First-principles data

Task: estimate the r2SCAN+SOC result for a neutral Pd vacancy in Ti6PdAu in Pm-3 (32-atom cell, from the pure elements) (remark: doubtful: it includes the strain energy of another functional's geometry).
Answer: E_f 4.22 eV

Q: What does DD-RSH-CAM give for cubic Ba2ZrTiO6 in Fm-3m?
A: The calculated maximum bandgap in the neighbourhood of the Fermi energy is 4.980 eV and the calculated occupied-unoccupied gap is 4.980 eV.
In the lab, Ba2ZrTiO6 (alloy, Pm-3m) shows a band gap of 3.3 eV (diffuse reflectance).

Task: estimate the MACE-MPA-0 (machine-learned potential) result for the (010) surface of monoclinic Sr3In4Ga2 in C2/m (slab thickness = 9.7 Å).
Answer: surface formation energy 0.62 J/m2

Task: estimate the r²SCAN result for monoclinic Ce2Br5 in P21/m.
Answer: cell volume per atom 32.7 Å³ per atom

Q: What does SOGGA give for the (110) surface of cubic ScPtNiSn in F-43m (slab thickness = 6.8 Å)?
A: The electronic density of states near the Fermi level (within about 0.2 eV) is 0.590 states/eV per atom.

Task: estimate the PET-OMAD-S (machine-learned potential) result for orthorhombic Cu12Ga3Ge in Fmm2.
Answer: shear modulus (VRH average) 46.51 GPa, E_Hill 124.8 GPa, ω_max(Γ) of the simulation cell 243.6 cm-1, E_mix (ref. Cu3Ge and Cu3Ga, both Pmmn) -2.456 meV per atom, Poisson's ratio (Voigt–Reuss–Hill average) 0.342 and isotropic aggregate VP 4.635 km s⁻¹

Q: What does MACE-MPA-0 (machine-learned potential) give for cubic NiAl12 in Im-3?
A: The isotropic aggregate VP is 6.223 km s⁻¹, the vt (polycrystal) is 3.078 km s⁻¹ and the Debye temperature (elastic) is 407.0 K.

Q: What does r²SCAN give for hexagonal Mn6BSi2 in P-62m?
A: The cell volume per atom is 12.0 Å³ per atom.

Task: estimate the mTASK result for MgHgGa2Al2S6Se2 in P1 (remark: doubtful).
Answer: hole effective mass (harmonic mean over directions) 0.670 m₀

Task: estimate the GGA-PBEsol result for a mercury-on-lithium substitution in monoclinic Na2Li2RuO4 in C2/m (substitution level 1/6) (remark: not the ground state).
Answer: total magnetic moment per cell 6.908 μ_B and largest local magnetic moment (spin contribution) 1.301 μ_B

Task: estimate the r²SCAN result for a nitrogen-on-oxygen substitution (site 1 of 3) in orthorhombic silica in Pnnm (dopant: N, 6.25%).
Answer: total magnetic moment per cell 1 μ_B and largest local magnetic moment (spin contribution) 0.611 μ_B

Q: What does HSE12s+SOC give for tetragonal ScAsTe in P4/nmm?
A: The calculated energy band gap is 0.00 eV.

Q: What does r2SCAN+D3(BJ) give for trigonal Sn3Pt2S8Se2 in P3m1?
A: The unit cell dimension a is 3.643 Å and the cell parameter along the c axis is 28.49 Å.

Q: What does GGA-PBEsol give for a tantalum-on-zirconium substitution in tetragonal Zr2PdAl in P4/mmm (substitution level 1/16)?
A: The substitution energy E_sub is 0.66 eV.

Q: What does r²SCAN give for the neutral oxygen interstitial in cubic YIn7 in Fm-3m (in the yttrium-rich limit, using a cell of 32 atoms)?
A: The E_f is -2.78 eV.

Task: estimate the r2SCAN+D3(BJ) result for the neutral oxygen interstitial in Chevrel-phase KMo6S8 (30-atom cell, μi = μi(pure element)).
Answer: E_f -0.53 eV

Task: estimate the GGA-PBEsol result for monoclinic Au2Ag3In2 in C2/m.
Answer: cell volume per atom 18.2 Å³ per atom

Task: estimate the TASK result for a neutral Gd vacancy in GdInO3 in Pnma (40-atom cell).
Answer: total magnetic moment per cell 52 μ_B and largest local magnetic moment (spin contribution) 6.752 μ_B

Task: estimate the HISS result for the (10-10) surface of rhombohedral MgHfSn2 in R-3m (slab thickness = 5.7 Å).
Answer: electron work function 3.87 eV

Task: estimate the r²SCAN result for tetragonal V2MoRu3 in P4/mmm.
Answer: electronic density of states near the Fermi level (within about 0.2 eV) 0.991 states/eV per atom

Q: What does r²SCAN give for a germanium-on-manganese substitution in orthorhombic MnAl6 (substitution level 1/6)?
A: The electronic density of states near the Fermi level (within about 0.4 eV) is 0.351 states/eV per atom.

Q: What does r²SCAN give for a neutral nitrogen-site vacancy in a sheet of CuC3NH4I (40-site supercell)?
A: The electron work function is 4.61 eV.

Task: estimate the DD-RSH-CAM result for an indium-on-aluminum substitution (next to 2 As and 2 P) in orthorhombic Ga2Al2PAs3 in Amm2 (substitution level 1/8).
Answer: calculated maximum bandgap in the neighbourhood of the Fermi energy 2.068 eV and calculated occupied-unoccupied gap 2.068 eV

Q: What does HSE give for the (110) surface of tetragonal Mo5Ir4Rh in P4/mmm (slab thickness = 7.7 Å) (remark: doubtful: it includes the strain energy of another functional's geometry)?
A: The surface formation energy is 3.49 J/m2.

Q: What does r²SCAN give for a lithium-on-gold substitution (7-fold site) in monoclinic Au3Sn2Sb2 in C2/m (substitution level 1/12)?
A: The electronic density of states near the Fermi level (within about 0.4 eV) is 0.402 states/eV per atom.

Task: estimate the optB86b-vdW result for a lanthanum-on-thorium substitution in monoclinic K2SrThSe4 in P2/m (substitution level 1/4) (remark: doubtful: it includes the strain energy of another functional's geometry).
Answer: substitution energy E_sub 1.07 eV

Task: estimate the vdW-DF-cx result for tetragonal Ta3W2Mo in P4/mmm.
Answer: electronic density of states near the Fermi level (within about 0.2 eV) 0.727 states/eV per atom

Task: estimate the GGA-PBEsol result for a neutral silver-site vacancy in tetragonal AgFeI4 in I-4 (30-site supercell) (remark: not the ground state).
Answer: average outward displacement of the defect's nearest neighbors -0.136 Å and greatest distance moved by any host atom 0.174 Å

Q: What does BEEF-vdW give for monoclinic ZrTaW2C4 in P21/m?
A: The electronic density of states near the Fermi level (within about 0.4 eV) is 0.262 states/eV per atom.

Task: estimate the r2SCAN+SOC result for HgSbAs in P3m1.
Answer: electronic density of states near the Fermi level (within about 0.2 eV) 0.260 states/eV per atom and mean magnitude of the group velocity on the Fermi surface 7.955 10⁵ m/s

Q: What does BEEF-vdW give for the (100) surface of tetragonal U2Ir2Sn in P4/mbm (slab thickness = 3.8 Å)?
A: The net spin moment is 0.84 μB per atom.

Q: What does r²SCAN give for the (10-10) surface of hexagonal Y2Co3Ge in P63/mmc (slab thickness = 9.0 Å)?
A: The surface formation energy is 1.06 J/m2.